Calculated properties

| formula | space group | system | theory | remark | formation energy [eV/atom] | experimental value |
|---|---|---|---|---|---|---|
| Sc5InN6 | P-3m1, trigonal | - | WC | doubtful: it includes the strain energy of another functional's geometry | -1.7 | - |
| Zr4CAs4 | I4/mmm, tetragonal | - | PET-OMAD-S (machine-learned potential) | - | -0.4 | - |
| ordered Ge1.5Si1.5N4 | Pm, monoclinic | - | PET-OMat-S (machine-learned potential) | - | -0.6 | - |
| RuNiSi4 | C2/m | - | PBE | - | -0.4 | - |
| MoReS4 | Pm, monoclinic | nanosheet, layer count 1 | PBE+D3(BJ) | - | -0.6 | - |
| BaSnS2 | P2_1/c, monoclinic | - | r2SCAN | - | -1.5 | - |
| TiMoSeTe3 | P3m1, trigonal | - | rev-vdW-DF2 | - | -0.5 | - |
| ordered Mg0.25Cd0.5Zn0.25Te | I-4, tetragonal | - | MACE-MPA-0 (machine-learned potential) | - | -0.6 | - |
| Cd2SnS3 | P2_1/m, monoclinic | - | LDA | doubtful: it includes the strain energy of another functional's geometry | -0.5 | - |
| NbGe2 | I4/mmm | - | SevenNet-0 (machine-learned potential) | - | -0.3 | NbGe2 (hexagonal, P6222): formation enthalpy = -87.1 kJ/mol (298 K, derived from disproportionation temperature and thermodynamic data) |
| Ge2BiSb3Te8 | Pm, monoclinic | nanosheet, layer count 1 | rev-vdW-DF2 | - | -0.1 | - |
| Sc4AlInN6 | C2/m, monoclinic | - | LAK | doubtful: it includes the strain energy of another functional's geometry | -1.5 | - |
| FeCoNi2 | Pmm2, orthorhombic | - | PET-OMat-S (machine-learned potential) | - | 0.0 | - |
| MnNbO4 | I-4m2, tetragonal | - | PBE | - | -2.2 | - |
| ordered WGe0.5Si1.5 | Cmmm, orthorhombic | - | SevenNet-0 (machine-learned potential) | - | -0.3 | - |
| TiS | P-6m2 | - | MACE-MPA-0 (machine-learned potential) | - | -1.4 | TiS (P63/mmc): formation enthalpy = -65 kcal/mol (298 K) |
| Sn2Ge5C | Pm, monoclinic | - | PBEsol | - | 0.5 | - |
| ordered AlAs0.25P0.75 | P-43m, cubic | - | MACE-MPA-0+D3(BJ) (machine-learned potential) | - | -0.5 | - |
| Ni3AgZn4 | Cmmm | - | PBEsol | - | -0.2 | - |
| ordered SrZr0.5Ti0.5O3 | I4/m, tetragonal | - | r2SCAN | - | -3.5 | - |
| ordered BiSbSe0.5Te2.5 | P2/m, monoclinic | - | LDA | doubtful: it includes the strain energy of another functional's geometry | -0.2 | - |
| orthorhombic strontium hafnate | Pnma, orthorhombic | - | r2SCAN+D3(BJ)-ATM | - | -3.7 | formation enthalpy = -1784 kJ/mol (298 K, Kubaschewski's thermochemical tables) |
| LiAg2 | P-3m1, trigonal | - | PBE | - | -0.1 | - |
| ordered Si0.5Ge0.5O2 | P6_3mc, hexagonal | - | MACE-MPA-0+D3(BJ) (machine-learned potential) | - | -2.3 | - |
| zincblende indium phosphide | - | - | PBE | - | -0.2 | formation enthalpy = -88.7 kJ/mol (298 K) |
| TaNbCN | I-4m2 | - | PET-OMAD-S (machine-learned potential) | - | -0.9 | - |
| CoCu | P-3m1, trigonal | - | MACE-MPA-0 (machine-learned potential) | - | 0.0 | - |
| GaAl5As6 | Cm | - | PET-OMat-S (machine-learned potential) | - | -0.5 | - |
| W2MoSi6 | C222, orthorhombic | - | PBEsol | doubtful: it includes the strain energy of another functional's geometry | -0.4 | - |
| ordered Si3.5Ge1.5C2 | R3m, rhombohedral | - | PET-OMat-S (machine-learned potential) | - | 0.3 | - |
| Y4Hf3SnO14 | R-3m, rhombohedral | - | PBE | - | -3.3 | - |
| Pd2SeO | Fmmm, orthorhombic | - | PBEsol | - | -0.2 | - |